First-principles data

At the DFT (r2SCAN) level, wittichenite Cu3BiS3 shows a bulk elastic modulus of 43 GPa.
At the r2SCAN+rVV10 level, Ti4CN (space group P21/c) shows a bulk elastic modulus of 208 GPa.
According to DFT (r2SCAN), GaTi5Sb3 (space group P63/mcm, #193) has a bulk elastic modulus of 124 GPa.
According to DFT-PBEsol, ScTiN2 (space group R-3m) has a bulk elastic modulus of 257 GPa.
At the DFT (r2SCAN) level, ordered Cu2Te2.5S0.5 (space group Pmmn, #59) shows a bulk elastic modulus of 60 GPa.
According to r2SCAN+U, CuBr2O6 (space group P21, #4) has a bulk elastic modulus of 30 GPa.
At the r2SCAN+rVV10 level, SnCdAg2SeS3 (space group Cm, #8) shows a bulk elastic modulus of 57 GPa.
At the DFT (r2SCAN) level, Pt3Ag4 (space group C2/m) shows a bulk elastic modulus of 153 GPa.
According to DFT (r2SCAN), In5Au2Mg4 (space group P2/m, #10) has a bulk elastic modulus of 56 GPa.
At the DFT (r2SCAN) level, Cu2ZnSnSe4 (space group I-42m) shows a bulk elastic modulus of 64 GPa.
At the DFT (r2SCAN) level, NpIr2 (space group Fd-3m) shows a bulk elastic modulus of 211 GPa.
At the r2SCAN+rVV10 level, TiSCl (space group Pmmn, #59) shows a bulk elastic modulus of 33 GPa.
According to r2SCAN+rVV10, WSeS (space group P-3m1) has a bulk elastic modulus of 53 GPa.
At the r2SCAN+U level, CuLaO3 (space group Pm-3m, #221) shows a bulk elastic modulus of 192 GPa.
According to DFT (r2SCAN), palmierite-type strontium orthophosphate has a bulk elastic modulus of 96 GPa. When it is measured, the bulk modulus is 89.5 GPa (powder, room-temperature synchrotron XRD in multianvil press to 20 GPa).
According to DFT (r2SCAN), gallium orthoarsenate (space group P21/c, #14) has a bulk elastic modulus of 221 GPa.
According to DFT (r2SCAN), ZnSO4 (space group Pnma) has a bulk elastic modulus of 80 GPa.
At the DFT (r2SCAN) level, cesium hexafluoronickelate(IV) (space group Fm-3m, #225) shows a bulk elastic modulus of 20 GPa.
According to DFT (r2SCAN), InAu2Ca (space group P63/mmc, #194) has a bulk elastic modulus of 77 GPa.
At the DFT (r2SCAN) level, antifluorite beryllium carbide shows a bulk elastic modulus of 207 GPa.
At the DFT (r2SCAN) level, PdTe5 (space group P2/m, #10) shows a bulk elastic modulus of 34 GPa.
At the DFT (r2SCAN) level, Na2CN2 (space group C2/m) shows a bulk elastic modulus of 48 GPa.
At the DFT (r2SCAN) level, Mn2Sm (space group Cmcm, #63) shows a bulk elastic modulus of 51 GPa.
At the r2SCAN+rVV10 level, ScCu2YTe4 (space group P2/m, #10) shows a bulk elastic modulus of 50 GPa.